Within PET-OMat-S (machine-learned potential), Ge<sub>3</sub>SiSn<sub>2</sub> (Cm, No. 8) is found to have a shear modulus (Hill average) of 34.10 GPa and a Young's modulus (Hill average) of 83.68 GPa.
Within MACE-MPA-0 (machine-learned potential), O<sub>3</sub>SeSn<sub>2</sub> (R-3m, No. 166) is found to have a shear modulus (Hill average) of 36.25 GPa, a Young's modulus (Hill average) of 93.94 GPa, an elastic constant C11 of 120.1 GPa, an elastic constant C12 of 50.72 GPa, an elastic constant C13 of 50.05 GPa and an elastic constant C33 of 151.8 GPa.
Within PET-OMat-S+D3(BJ) (machine-learned potential), AlGaInN<sub>3</sub> (Cm, No. 8) is found to have a shear modulus (Hill average) of 86.78 GPa, a Young's modulus (Hill average) of 221.0 GPa, a highest zone-centre vibration of the computed cell of 721.9 cm⁻¹, an energy of mixing from InGa2N3 and InAl2N3 in the Cm structure of -1.916 meV/atom, a Poisson's ratio (Hill average) of 0.273 and a Vickers hardness (empirical estimate) of 13.10 GPa.
Within PET-OMat-S (machine-learned potential), AlCNW (P3m1, No. 156) is found to have a shear modulus (Hill average) of 58.70 GPa, a Young's modulus (Hill average) of 161.0 GPa, an elastic constant C11 of 317.8 GPa, an elastic constant C12 of 179.1 GPa, an elastic constant C13 of 114.8 GPa and an elastic constant C33 of 424.4 GPa.
Fe3Co3PdPt2Ni3 (Pm) was studied in EAM (force field), where its shear modulus (Hill average) equals 49.34 GPa, its Young's modulus (Hill average) equals 135.2 GPa, its highest zone-centre vibration of the computed cell equals 292.4 cm⁻¹, its Poisson's ratio (Hill average) equals 0.370, its longitudinal speed of sound in a polycrystal equals 4.497 km/s and its transverse speed of sound in a polycrystal equals 2.040 km/s.
Within PET-OMat-S (machine-learned potential), GaIn<sub>2</sub>P<sub>3</sub> (Cmc2<sub>1</sub>, No. 36) is found to have a shear modulus (Hill average) of 36.99 GPa, a Young's modulus (Hill average) of 92.93 GPa, a highest zone-centre vibration of the computed cell of 344.9 cm⁻¹, an energy of mixing from GaP and InP in the P63mc structure of 4.220 meV/atom, a Poisson's ratio (Hill average) of 0.256 and a Vickers hardness (empirical estimate) of 5.585 GPa.
Within PET-MAD-S 1.6 (machine-learned potential), Hf2TiC3 (P-3m1) is found to have a shear modulus (Hill average) of 176.9 GPa, a Young's modulus (Hill average) of 419.4 GPa, an elastic constant C11 of 458.8 GPa, an elastic constant C12 of 107.5 GPa, an elastic constant C13 of 108.6 GPa and an elastic constant C33 of 432.4 GPa.
CsK3Se2S4 (Cm) was studied in PET-OMAD-S+D3(BJ) (machine-learned potential), where its shear modulus (Hill average) equals 13.50 GPa, its Young's modulus (Hill average) equals 34.03 GPa, its highest zone-centre vibration of the computed cell equals 370.0 cm⁻¹, its energy of mixing from CsK3Se6 and CsK3S6 in the Cm structure equals -7.465 meV/atom, its Poisson's ratio (Hill average) equals 0.261 and its longitudinal speed of sound in a polycrystal equals 3.506 km/s.
Within SevenNet-l3i5 (machine-learned potential), Ge3Sn3Si2 (Cm) is found to have a shear modulus (Hill average) of 23.15 GPa, a Young's modulus (Hill average) of 61.38 GPa, a highest zone-centre vibration of the computed cell of 333.9 cm⁻¹ and an energy of mixing from Ge3Si5 and Ge3Sn5 in the Cm structure of 54.03 meV/atom.
Hf<sub>3</sub>SSe<sub>5</sub> (Cm, No. 8) was studied in PBE+D3(BJ), where its shear modulus (Hill average) equals 26.77 GPa, its Young's modulus (Hill average) equals 64.47 GPa and its Poisson's ratio (Hill average) equals 0.204.
Within PET-MAD-S 1.6 (machine-learned potential), zinc-blende GaP (F-43m, No. 216) is found to have a shear modulus (Hill average) of 49.65 GPa, a Young's modulus (Hill average) of 122.8 GPa, an elastic constant C11 of 122.7 GPa, an elastic constant C12 of 55.45 GPa, an elastic constant C44 of 64.45 GPa and a Poisson's ratio (Hill average) of 0.237. Measurements on it find a shear modulus of 56.5 GPa, a Young's modulus of 142 GPa, a C11 of 140.5 GPa (zinc blende, 300 K), a C12 of 62.03 GPa, a C44 of 70.47 GPa (single crystal, 300 K) and a Poisson's ratio of 0.305 (298 K).
Within DFT (PBE), zinc-blende AlSb is found to have a shear modulus (Hill average) of 29.16 GPa, a Young's modulus (Hill average) of 73.23 GPa, an elastic constant C11 of 77.40 GPa, an elastic constant C12 of 36.26 GPa, an elastic constant C44 of 36.83 GPa and a Poisson's ratio (Hill average) of 0.256. When it is measured, the shear modulus is 31.9 GPa, the Young's modulus is 83 GPa (polycrystal, 298 K), the C11 is 87.7 GPa (cubic), the C12 is 43.4 GPa (single crystal, 300 K), the C44 is 41.6 GPa (cubic ZnS structure) and the Poisson's ratio is 0.33 (zincblende).
FeCoNi2 (Pmmm) was studied in EAM (force field), where its shear modulus (Hill average) equals 64.41 GPa and its Young's modulus (Hill average) equals 170.7 GPa.
Ca<sub>2</sub>O<sub>8</sub>SeW (I-4, No. 82) was studied in DFT (PBE), where its shear modulus (Hill average) equals 33.80 GPa, its Young's modulus (Hill average) equals 88.26 GPa, its highest zone-centre vibration of the computed cell equals 892.5 cm⁻¹, its energy of mixing from CaSeO4 and CaWO4 in the I41/a structure equals -2.939 meV/atom, its Poisson's ratio (Hill average) equals 0.306 and its longitudinal speed of sound in a polycrystal equals 4.956 km/s.
Mg<sub>4</sub>O<sub>5</sub>Zn (C2/m, No. 12) was studied in MACE-MPA-0+D3(BJ) (machine-learned potential), where its shear modulus (Hill average) equals 109.2 GPa, its Young's modulus (Hill average) equals 267.4 GPa, its Poisson's ratio (Hill average) equals 0.225, its longitudinal speed of sound in a polycrystal equals 8.488 km/s, its transverse speed of sound in a polycrystal equals 5.058 km/s and its elastic Debye temperature equals 788.8 K.
C<sub>8</sub>HfNb<sub>2</sub>Ta<sub>4</sub>Ti (P-1, No. 2) was studied in SevenNet-l3i5 (machine-learned potential), where its shear modulus (Hill average) equals 167.2 GPa, its Young's modulus (Hill average) equals 421.7 GPa, its highest zone-centre vibration of the computed cell equals 702.1 cm⁻¹, its energy of mixing from TiTa2NbC4 and HfTa2NbC4 in the C2/m structure equals 3.230 meV/atom, its Poisson's ratio (Hill average) equals 0.261 and its longitudinal speed of sound in a polycrystal equals 6.771 km/s.
Within DFT (LDA), InAlSe3 (R32) is found to have a shear modulus (Hill average) of 27.90 GPa, a Young's modulus (Hill average) of 74.45 GPa, an elastic constant C11 of 121.6 GPa, an elastic constant C12 of 63.96 GPa, an elastic constant C13 of 46.55 GPa and an elastic constant C33 of 118.8 GPa.
Within EAM (force field), Pt5Au3 (I4/mmm) is found to have a shear modulus (Hill average) of 46.66 GPa, a Young's modulus (Hill average) of 126.3 GPa, a highest zone-centre vibration of the computed cell of 156.4 cm⁻¹, an energy of mixing from Pt and Au in the Fm-3m structure of 79.70 meV/atom, a Poisson's ratio (Hill average) of 0.353 and a longitudinal speed of sound in a polycrystal of 3.243 km/s.
Within SevenNet-l3i5 (machine-learned potential), Ga<sub>4</sub>N<sub>6</sub>ScY (Cm, No. 8) is found to have a shear modulus (Hill average) of 58.62 GPa, a Young's modulus (Hill average) of 155.6 GPa and a Poisson's ratio (Hill average) of 0.327.
Within GFN1-xTB (tight binding), Si3Ge (P-4m2) is found to have a shear modulus (Hill average) of 42.81 GPa, a Young's modulus (Hill average) of 109.2 GPa, an energy of mixing from Si and Ge in the Fd-3m structure of -71.55 meV/atom, a Poisson's ratio (Hill average) of 0.275, a longitudinal speed of sound in a polycrystal of 6.915 km/s and a transverse speed of sound in a polycrystal of 3.850 km/s.
ZnCd3O4 (P-43m) was studied in DFT (PBEsol) (remark: doubtful), where its shear modulus (Hill average) equals 19.66 GPa, its Young's modulus (Hill average) equals 55.79 GPa, its Poisson's ratio (Hill average) equals 0.419, its longitudinal speed of sound in a polycrystal equals 4.677 km/s, its transverse speed of sound in a polycrystal equals 1.748 km/s and its elastic Debye temperature equals 239.2 K.
CrN<sub>3</sub>Ti<sub>2</sub> (Immm, No. 71) was studied in PET-OMat-S (machine-learned potential), where its shear modulus (Hill average) equals 132.7 GPa, its Young's modulus (Hill average) equals 336.4 GPa, its Poisson's ratio (Hill average) equals 0.267, its longitudinal speed of sound in a polycrystal equals 8.612 km/s, its transverse speed of sound in a polycrystal equals 4.854 km/s and its elastic Debye temperature equals 763.9 K.
Within PET-OMat-S (machine-learned potential), C<sub>6</sub>TaV<sub>4</sub>W (P-6, No. 174) is found to have a shear modulus (Hill average) of 166.7 GPa, a Young's modulus (Hill average) of 424.9 GPa, a highest zone-centre vibration of the computed cell of 745.3 cm⁻¹, an energy of mixing from V2WC3 and TaV2C3 in the P-62c structure of 0.458 meV/atom, a Poisson's ratio (Hill average) of 0.275 and a longitudinal speed of sound in a polycrystal of 7.716 km/s.
Within PET-MAD-S 1.6 (machine-learned potential), Ge<sub>2</sub>Si<sub>21</sub>Sn (Cmm2, No. 35) is found to have a shear modulus (Hill average) of 41.91 GPa, a Young's modulus (Hill average) of 106.5 GPa, a highest zone-centre vibration of the computed cell of 506.6 cm⁻¹, an energy of mixing from GeSi7 and SnSi7 in the Cmm2 structure of 2.956 meV/atom, a Poisson's ratio (Hill average) of 0.270 and a Vickers hardness (empirical estimate) of 6.329 GPa.
Within SevenNet-0 (machine-learned potential), Br<sub>9</sub>Cs<sub>3</sub>P<sub>2</sub> (P-3m1, No. 164) is found to have a shear modulus (Hill average) of 2.38 GPa, a Young's modulus (Hill average) of 6.14 GPa, an elastic constant C11 of 7.81 GPa, an elastic constant C12 of 3.01 GPa, an elastic constant C13 of 2.34 GPa and an elastic constant C33 of 14.01 GPa.
Within DFT (PBEsol), In2Al2PAs3 (Amm2) is found to have a shear modulus (Hill average) of 33.54 GPa and a Young's modulus (Hill average) of 86.16 GPa.
Within PET-MAD-S 1.6 (machine-learned potential), C<sub>5</sub>Nb<sub>4</sub>Ta (Amm2, No. 38) is found to have a shear modulus (Hill average) of 73.51 GPa, a Young's modulus (Hill average) of 199.4 GPa and a highest zone-centre vibration of the computed cell of 477.6 cm⁻¹.
Cu<sub>4</sub>HfSe<sub>8</sub>TiZn<sub>2</sub> (C2, No. 5) was studied in PET-MAD-S 1.6 (machine-learned potential), where its shear modulus (Hill average) equals 17.81 GPa, its Young's modulus (Hill average) equals 49.01 GPa, its highest zone-centre vibration of the computed cell equals 302.9 cm⁻¹ and its energy of mixing from Cu2ZnHfSe4 and Cu2ZnTiSe4 in the I-4 structure equals 0.414 meV/atom.
Within PET-OMat-S+D3(BJ) (machine-learned potential), AgGaBr4 (C2/m) is found to have a shear modulus (Hill average) of 9.12 GPa and a Young's modulus (Hill average) of 23.85 GPa.
Within EAM (force field), TaMo3 (Fm-3m) is found to have a shear modulus (Hill average) of 108.5 GPa, a Young's modulus (Hill average) of 285.3 GPa, an energy of mixing from Mo and Ta in the Im-3m structure of -88.02 meV/atom, a Poisson's ratio (Hill average) of 0.315, a longitudinal speed of sound in a polycrystal of 5.763 km/s and a transverse speed of sound in a polycrystal of 2.995 km/s.
Within PET-MAD-S 1.6 (machine-learned potential), Ca<sub>3</sub>Mg<sub>8</sub>Sr (P3m1, No. 156) is found to have a shear modulus (Hill average) of 18.39 GPa, a Young's modulus (Hill average) of 45.12 GPa, a highest zone-centre vibration of the computed cell of 264.7 cm⁻¹, an energy of mixing from SrMg2 and CaMg2 in the P63/mmc structure of 1.799 meV/atom, a Poisson's ratio (Hill average) of 0.227 and a longitudinal speed of sound in a polycrystal of 5.253 km/s.
Cd<sub>12</sub>SSe<sub>9</sub>Te<sub>2</sub> (Cm, No. 8) was studied in PET-OMat-S (machine-learned potential), where its shear modulus (Hill average) equals 15.00 GPa, its Young's modulus (Hill average) equals 40.28 GPa, its highest zone-centre vibration of the computed cell equals 248.7 cm⁻¹, its energy of mixing from Cd4Se3Te and Cd4Se3S in the Cm structure equals -1.842 meV/atom, its Poisson's ratio (Hill average) equals 0.343 and its longitudinal speed of sound in a polycrystal equals 3.436 km/s.